Computed values

## orthorhombic GeSi₂O₆ in C222, pressurized to 9 GPa
rigid-ion Morse (force field) results
average volume per atom: 14 Å³/atom

## monoclinic In₄GaAlN₆ in Cm
PET-MAD-S 1.6 (machine-learned potential) results
lowest optical phonon frequency at Γ (imaginary shown as negative): 77.23 cm^-1

## tetragonal BaSrTi₂O₆ (BST50) in P4mm, ε_[100] = +1.2%, uniaxial
r2SCAN+D3(BJ) results
remark: without LO-TO splitting
highest-frequency Γ mode without LO–TO splitting: 775 cm^-1

## matlockite-type lanthanum oxychloride, +4.5% (100) biaxial strain, out-of-plane dimension fixed
DFT (PBE) results
average nearest-neighbor distance ⟨d_NN⟩: 2.690 Å
d_min(O–first shell): 2.381 Å
longest O–neighbour distance in the first coordination sphere: 2.468 Å

## trigonal Ti₃MoS₇Se in P3m1
r2SCAN meta-GGA results
theoretical bandgap: 0.0 eV

## trigonal Pb₃Fe₂Ge₄O₁₄ in P321
PBE+U results
largest local magnetic moment (spin contribution): 4.180 μB

## ScIn3N4 in P3m1, -1.6% biaxial strain in the (0001) plane
HSE06 hybrid DFT results
theoretical direct band gap: 1.603 eV

## rhombohedral SnGe₂Sb₂Te₆ in R3m
DFT-LDA results
density of states within about 0.4 eV of the Fermi energy: 0.214 states/eV per atom

## rhombohedral NiAg in R3̄m, in the unit cell of NiCu
r2SCAN meta-GGA results
net spin moment: 0.1 μ_B/atom

## rock salt lanthanum phosphide
PET-MAD-S 1.6 (machine-learned potential) results
remark: without LO-TO splitting
highest-frequency Γ mode without LO–TO splitting: 186 cm^-1

## zinc blende gallium arsenide, ε_biax = -2.4% in the (001) plane
HSE06@PBE results
theoretical bandgap: 1.0 eV
experiment: unstrained GaAs (sphalerite, F-43m): band gap = 1.42 eV (298 K)

## tetragonal Pb₂TiSnO₆ in P4/mmm
DFT (PBE) results
length of lattice vector a: 4.060 Å
length of lattice vector c: 8.061 Å
ρ: 8.459 g/cm³
average nearest-neighbor distance ⟨d_NN⟩: 2.156 Å

## LuGa2AlO6 in Cm
MACE-MPA-0 (machine-learned potential) results
remark: without LO-TO splitting
highest-frequency Γ mode without LO–TO splitting: 746 cm^-1

## orthorhombic CoMnP in Pnma
DFT (PBEsol) results
ρ: 7.403 g/cm³
average nearest-neighbor distance ⟨d_NN⟩: 2.230 Å
length of lattice vector a: 5.772 Å
cell parameter along the b axis: 3.413 Å
length of lattice vector c: 6.597 Å
shortest Co nearest-neighbor distance: 2.159 Å
experiment: a = 5.96, b = 3.49, c = 6.717 Å (diffraction, on the paper's own axes)

## monoclinic RhBi₂ in P2₁/c, ε_biax = +3% in the (001) plane
r2SCAN meta-GGA results
length of lattice vector a: 7.164 Å
cell parameter along the b axis: 7.072 Å
length of lattice vector c: 6.947 Å
ρ: 11.19 g/cm³
average nearest-neighbor distance ⟨d_NN⟩: 2.735 Å
d_min(Rh–first shell): 2.708 Å
experiment: RhBi2 (monoclinic alpha phase, P21/c): a = 6.924, b = 6.795, c = 6.959 Å (single crystal, single-crystal X-ray diffraction, on the paper's own axes); unstrained RhBi2 (arsenopyrite, P21/c): density = 11.86 g/cm³ (298 K)

## orthorhombic VNbN₂ in Pmm2
PET-OMAD-S (machine-learned potential) results
B_0: 305 GPa

## tetragonal YSi₂TaO₈ in I4̄
RPBE results
theoretical bandgap: 3.3 eV

## rhombohedral Ge₂C₃ in R3m, pressurized to 8 GPa
rVV10 results
average volume per atom: 11 Å³/atom

## orthorhombic TiNiSi in Pnma, -1% biaxial strain in the (001) plane
CHGNet 0.3.0 (machine-learned potential) results
average volume per atom: 13 Å³/atom
experiment: unstrained TiNiSi (Pnma): volume = 13.19 Å³/atom (diffraction)

## chalcopyrite CuInSe2 in I-42d, +1% biaxial strain in the (110) plane
DFT (PBE) results
length of lattice vector a: 5.878 Å
length of lattice vector c: 11.94 Å
ρ: 5.417 g/cm³
average nearest-neighbor distance ⟨d_NN⟩: 2.507 Å
d_min(In–first shell): 2.663 Å
longest In–neighbour distance in the first coordination sphere: 2.671 Å
experiment: unstrained CuInSe2 (chalcopyrite, I-42d): a = 5.789, c = 11.612 Å (298 K), density = 5.74 g/cm³

## monoclinic As₂SiWO₈ in Pm
rev-vdW-DF2 results
theoretical bandgap: 2.1 eV

## tetragonal ScTaO₄ (scandium tantalate) in P4̄m2
LDA (VWN) results
hole conductivity effective mass (directional harmonic mean): 1.237 m₀

## orthorhombic Sn₂SiGeO₈ in Immm, ε_biax = +2% in the (001) plane
DFT (PBE) results
electron effective mass: 0.17 m₀

## rhombohedral Mn₃Co₂O₅ in R3̄m, ε_biax = -0.75% in the (112̄0) plane
DFT (PBE) results
length of lattice vector c: 35.85 Å
ρ: 5.960 g/cm³
average nearest-neighbor distance ⟨d_NN⟩: 2.134 Å
d_min(Mn–first shell): 2.109 Å
longest Mn–neighbour distance in the first coordination sphere: 2.244 Å
lattice strain Δd/d_0 of the (112̄0) planes: 1.274 %